## monoclinic K6Pt3GeC17N18 [Cm]
DFT (r2SCAN) results
computed largest Eg near the Fermi energy: 3.289 eV
computed HOMO-LUMO energy gap ΔEHL: 3.289 eV

## trigonal ordered In0.75Ga0.25N [P3m1]
DFT (r2SCAN) results
unit cell dimension a: 3.459 Å
lattice constant c: 11.26 Å

## tetragonal FrRb3Te2 [P-4m2], neutral Te-site vacancy (V_Te), 24-atom simulation cell
DFT (r2SCAN) results
average nearest-neighbor outward relaxation at the defect site: 0.080 Å
max. displacement of host atoms: 0.280 Å

## hexagonal ruthenium(III) bromide (RuBr3) [P63/mcm], neutral Br-site vacancy (V_Br), 24-atom simulation cell
rev-vdW-DF2 results
DOS near EF (about ±0.4 eV): 0.780 states/eV per atom

## monoclinic Ta4MoSe10 [Cm], substitutional Sb impurity at the Ta site (Sb_Ta) (site 3 of 4), site fraction 1/12
rev-vdW-DF2 results
DOS near EF (about ±0.4 eV): 0.497 states/eV per atom

## trigonal Ba5TaNb3O15 [P3m1]
hybrid DFT (HSE06) results
computed band gap: 4.32 eV

## orthorhombic ordered ZnS0.2Te0.8 [Imm2]
DFT (PBEsol) results
computed Eg^dir: 0.962 eV

## tetragonal Y2Mn3FeSi4 [P-4m2], substitutional Co impurity at the Fe site (Co_Fe), site fraction 1/4
PET-OMat-S (machine-learned potential) results
substitution energy E_sub: -0.27 eV

## rhombohedral thorium nitride fluoride (ThNF) [R-3m], substitutional Zr impurity at the Th site (Zr_Th), site fraction 1/8
hybrid DFT (HSE06) results
computed largest Eg near the Fermi energy: 3.299 eV
computed HOMO-LUMO energy gap ΔEHL: 3.299 eV
measured: undoped ThNF (R-3m): band gap 3.0 eV (approximate experimental value)

## tetragonal LaRhSn5 [P4/mmm], substitutional Sb impurity at the Sn site (Sb_Sn) (11-fold site), site fraction 1/20
DFT (r2SCAN) results
remark: doubtful: the cells may differ in a second way, such as a distortion that only some of them made, so their differences needn't come from the stated change
substitution energy E_sub: -0.03 eV

## tetragonal CoNi4Cu [P4/mmm], (101) surface, film thickness 4.8 Å
DFT (r2SCAN) results
DOS near EF (about ±0.2 eV): 0.963 states/eV per atom
spin polarization around the Fermi energy: -68.52 %
largest atomic spin magnetic moment: 2.072 Bohr magnetons

## BaSnS3 [C2/m]
MACE-MPA-0 (machine-learned potential) results
volume: 29.7 Å^3/atom

## tetragonal Mg3Sc4Rh [P4/mmm], neutral Sc-site vacancy (V_Sc) (13-fold site), 32-atom simulation cell
MS0 results
DOS near EF (about ±0.4 eV): 0.827 states/eV per atom

## cubic calcium hydride (CaH2) [Fm-3m]
DFT (r2SCAN) results
median ħω of optical transitions: 6.744 eV

## tetragonal V4W3Cr [P4/mmm]
MS-PBEl results
DOS near EF (about ±0.4 eV): 0.923 states/eV per atom

## tetragonal Sr5Cu2O8 [I4/mmm], neutral O-site vacancy (V_O), 45-atom simulation cell
DFT (r2SCAN) results
remark: doubtful: the moment doesn't fit the electron count, so bands are partly filled on this k-mesh
total spin moment per cell: 1.778 Bohr magnetons
largest atomic spin magnetic moment: 0.477 Bohr magnetons